DFT results

Sc2W3O12 in Pbcn was studied in r2SCAN, where its first-order pressure coefficient of the electronic gap equals 83.8 meV/GPa, its calculated dE_g/d ln V equals -2.74 eV, its calculated change in the smallest direct energy gap per unit volumetric strain equals -3.33 eV and its bulk modulus equals 32.7 GPa.

Within r²SCAN+rVV10, GeTe2 in I-42d is found to have a first-order pressure coefficient of the electronic gap of -388 meV/GPa, a calculated dE_g/d ln V of 5.06 eV, a calculated change in the smallest direct energy gap per unit volumetric strain of 6.43 eV and a bulk modulus of 13.0 GPa.

NaErGeO<sub>4</sub> in Pnma was studied in r2SCAN (remark: 4f levels left out), where its first-order pressure coefficient of the electronic gap equals 34.5 meV/GPa, its calculated dE_g/d ln V equals -3.49 eV, its calculated change in the smallest direct energy gap per unit volumetric strain equals -3.93 eV and its bulk modulus equals 101 GPa.

Within r2SCAN, Y2O2(CO3) in Ama2 is found to have a first-order pressure coefficient of the electronic gap of 22.7 meV/GPa, a calculated dE_g/d ln V of -3.10 eV, a calculated change in the smallest direct energy gap per unit volumetric strain of -2.72 eV and a bulk modulus of 137 GPa.

YAuO2 in R-3m was studied in r2SCAN, where its first-order pressure coefficient of the electronic gap equals -16.0 meV/GPa, its calculated dE_g/d ln V equals 1.93 eV, its calculated change in the smallest direct energy gap per unit volumetric strain equals 1.93 eV and its bulk modulus equals 120 GPa.

Zr(HPO<sub>3</sub>)<sub>2</sub> in P-3m1 was studied in r²SCAN+rVV10, where its first-order pressure coefficient of the electronic gap equals -24.0 meV/GPa, its calculated dE_g/d ln V equals 0.57 eV, its calculated change in the smallest direct energy gap per unit volumetric strain equals 0.57 eV and its bulk modulus equals 23.8 GPa.

Within r²SCAN+rVV10, Ba<sub>2</sub>Mg<sub>2</sub>As<sub>3</sub> in C2/m is found to have a first-order pressure coefficient of the electronic gap of -7.9 meV/GPa, a calculated dE_g/d ln V of 0.37 eV, a calculated change in the smallest direct energy gap per unit volumetric strain of 0.13 eV and a bulk modulus of 46.5 GPa.

Within r²SCAN+U, MnFe3(PO4)4 in Pm is found to have a first-order pressure coefficient of the electronic gap of -12.3 meV/GPa, a calculated dE_g/d ln V of 0.74 eV, a calculated change in the smallest direct energy gap per unit volumetric strain of 0.74 eV, a logarithmic derivative of the magnetic moment with respect to volume of 0.06 and a bulk modulus of 59.8 GPa.

BiVO(PO4) in P-1 was studied in r²SCAN+U, where its first-order pressure coefficient of the electronic gap equals 4.5 meV/GPa, its calculated dE_g/d ln V equals -0.35 eV, its calculated change in the smallest direct energy gap per unit volumetric strain equals -0.43 eV, its logarithmic derivative of the magnetic moment with respect to volume equals 0.05 and its bulk modulus equals 76.9 GPa.

C<sub>9</sub>H<sub>10</sub>Br<sub>2</sub>N<sub>2</sub>O<sub>3</sub> in P-1 was studied in r²SCAN+rVV10, where its first-order pressure coefficient of the electronic gap equals -214 meV/GPa, its calculated dE_g/d ln V equals 2.36 eV and its bulk modulus equals 11.1 GPa.

YInTeO<sub>6</sub> in P312 was studied in r2SCAN, where its first-order pressure coefficient of the electronic gap equals 42.5 meV/GPa, its calculated dE_g/d ln V equals -6.07 eV, its calculated change in the smallest direct energy gap per unit volumetric strain equals -6.74 eV and its bulk modulus equals 143 GPa.

MnN2F2 in C2/m was studied in r²SCAN+rVV10, where its first-order pressure coefficient of the electronic gap equals 62.6 meV/GPa, its calculated dE_g/d ln V equals -1.14 eV, its calculated change in the smallest direct energy gap per unit volumetric strain equals -1.25 eV, its logarithmic derivative of the magnetic moment with respect to volume equals 0.00 and its bulk modulus equals 18.2 GPa.

H-LaBO<sub>3</sub> in P2<sub>1</sub>/m was studied in r2SCAN, where its first-order pressure coefficient of the electronic gap equals 44.3 meV/GPa, its calculated dE_g/d ln V equals -4.38 eV, its calculated change in the smallest direct energy gap per unit volumetric strain equals -5.07 eV and its bulk modulus equals 99.0 GPa.

AgCuF<sub>3</sub> in C2/c was studied in r2SCAN, where its first-order pressure coefficient of the electronic gap equals -57.9 meV/GPa, its calculated dE_g/d ln V equals 4.08 eV, its calculated change in the smallest direct energy gap per unit volumetric strain equals 4.02 eV, its logarithmic derivative of the magnetic moment with respect to volume equals 0.10 and its bulk modulus equals 70.4 GPa.

Within r²SCAN+rVV10, C12H11ClO in Cc is found to have a first-order pressure coefficient of the electronic gap of -194 meV/GPa, a calculated dE_g/d ln V of 2.43 eV, a calculated change in the smallest direct energy gap per unit volumetric strain of 2.43 eV and a bulk modulus of 12.5 GPa.

Within r2SCAN, Tm2S3 in Pnma (remark: 4f levels left out) is found to have a first-order pressure coefficient of the electronic gap of -42.5 meV/GPa, a calculated dE_g/d ln V of 3.74 eV, a calculated change in the smallest direct energy gap per unit volumetric strain of 3.74 eV and a bulk modulus of 88.0 GPa.

Mg8V5O16 in P1 was studied in r²SCAN+U, where its first-order pressure coefficient of the electronic gap equals -2.9 meV/GPa, its calculated dE_g/d ln V equals 0.49 eV, its calculated change in the smallest direct energy gap per unit volumetric strain equals 0.43 eV, its logarithmic derivative of the magnetic moment with respect to volume equals 0.22 and its bulk modulus equals 166 GPa.

Within r2SCAN, SrSn<sub>2</sub>F<sub>6</sub> in C2/c is found to have a first-order pressure coefficient of the electronic gap of -129 meV/GPa, a calculated dE_g/d ln V of 2.73 eV, a calculated change in the smallest direct energy gap per unit volumetric strain of 3.66 eV and a bulk modulus of 21.2 GPa.

TiFe3Si2 in P-3m1 was studied in r2SCAN, where its first-order pressure coefficient of the electronic gap equals 4.7 meV/GPa, its calculated dE_g/d ln V equals -1.21 eV, its calculated change in the smallest direct energy gap per unit volumetric strain equals -1.27 eV and its bulk modulus equals 258 GPa.

Within r2SCAN, Ag2SO3 in P21/c is found to have a first-order pressure coefficient of the electronic gap of -22.0 meV/GPa, a calculated dE_g/d ln V of 1.15 eV, a calculated change in the smallest direct energy gap per unit volumetric strain of 1.19 eV and a bulk modulus of 52.4 GPa.

Within r2SCAN, AgW3O9F in Cc is found to have a first-order pressure coefficient of the electronic gap of -40.7 meV/GPa, a calculated dE_g/d ln V of 4.68 eV, a calculated change in the smallest direct energy gap per unit volumetric strain of 4.61 eV and a bulk modulus of 115 GPa.

Within r²SCAN+U, FeInO3 in R-3 is found to have a first-order pressure coefficient of the electronic gap of -0.3 meV/GPa, a calculated dE_g/d ln V of 0.06 eV, a logarithmic derivative of the magnetic moment with respect to volume of 0.02 and a bulk modulus of 193 GPa.

brenkite (Ca<sub>2</sub>(CO<sub>3</sub>)F<sub>2</sub>) was studied in r2SCAN, where its first-order pressure coefficient of the electronic gap equals 39.2 meV/GPa, its calculated dE_g/d ln V equals -2.93 eV and its bulk modulus equals 74.8 GPa.

GaGeS<sub>3</sub> in C2/m was studied in r²SCAN+rVV10, where its first-order pressure coefficient of the electronic gap equals 4.5 meV/GPa, its calculated dE_g/d ln V equals -0.09 eV, its calculated change in the smallest direct energy gap per unit volumetric strain equals 0.02 eV and its bulk modulus equals 20.0 GPa.

TlIn<sub>3</sub>S<sub>5</sub> in C2/m was studied in r2SCAN, where its first-order pressure coefficient of the electronic gap equals -14.4 meV/GPa, its calculated dE_g/d ln V equals 0.51 eV, its calculated change in the smallest direct energy gap per unit volumetric strain equals -0.07 eV and its bulk modulus equals 35.5 GPa.

Cs<sub>2</sub>H<sub>6</sub>TeO<sub>6</sub>Cl<sub>2</sub> in P2<sub>1</sub>/c was studied in r2SCAN, where its first-order pressure coefficient of the electronic gap equals 88.2 meV/GPa, its calculated dE_g/d ln V equals -1.66 eV, its calculated change in the smallest direct energy gap per unit volumetric strain equals -1.68 eV and its bulk modulus equals 18.9 GPa.

monoclinic Sm<sub>2</sub>O<sub>3</sub> was studied in r2SCAN (remark: 4f levels left out), where its first-order pressure coefficient of the electronic gap equals 20.5 meV/GPa, its calculated dE_g/d ln V equals -2.83 eV, its calculated change in the smallest direct energy gap per unit volumetric strain equals -2.36 eV and its bulk modulus equals 138 GPa. Experiment gives Sm2O3 (C2/m) a bulk modulus of 125 GPa (polycrystal, fit of published Young's and shear moduli to zero porosity and 0 degC).

Li<sub>2</sub>VO(SO<sub>4</sub>)<sub>2</sub> in I4cm was studied in r²SCAN+U, where its first-order pressure coefficient of the electronic gap equals -19.3 meV/GPa, its calculated dE_g/d ln V equals 0.73 eV, its calculated change in the smallest direct energy gap per unit volumetric strain equals 0.72 eV, its logarithmic derivative of the magnetic moment with respect to volume equals 0.10 and its bulk modulus equals 38.0 GPa.

Gd<sub>2</sub>MoO<sub>6</sub> in I4<sub>1</sub>/acd was studied in r2SCAN, where its first-order pressure coefficient of the electronic gap equals -49.4 meV/GPa, its calculated dE_g/d ln V equals 5.87 eV, its calculated change in the smallest direct energy gap per unit volumetric strain equals 5.89 eV, its logarithmic derivative of the magnetic moment with respect to volume equals 0.02 and its bulk modulus equals 119 GPa.

pyrite-type PtN<sub>2</sub> was studied in r2SCAN, where its first-order pressure coefficient of the electronic gap equals 25.2 meV/GPa, its calculated dE_g/d ln V equals -8.09 eV, its calculated change in the smallest direct energy gap per unit volumetric strain equals -7.65 eV and its bulk modulus equals 321 GPa. In experiments on it, the bulk modulus is 354 GPa (X-ray equation of state).

Within r²SCAN+rVV10, Au(AsF<sub>6</sub>)<sub>2</sub> in P-1 is found to have a first-order pressure coefficient of the electronic gap of 6.9 meV/GPa, a calculated dE_g/d ln V of -0.14 eV, a calculated change in the smallest direct energy gap per unit volumetric strain of -0.14 eV, a logarithmic derivative of the magnetic moment with respect to volume of -0.02 and a bulk modulus of 19.5 GPa.

Within r²SCAN+rVV10, Sr<sub>3</sub>GeS<sub>4</sub> in Pmn2<sub>1</sub> is found to have a first-order pressure coefficient of the electronic gap of -56.5 meV/GPa, a calculated dE_g/d ln V of 2.64 eV, a calculated change in the smallest direct energy gap per unit volumetric strain of 2.64 eV and a bulk modulus of 46.8 GPa.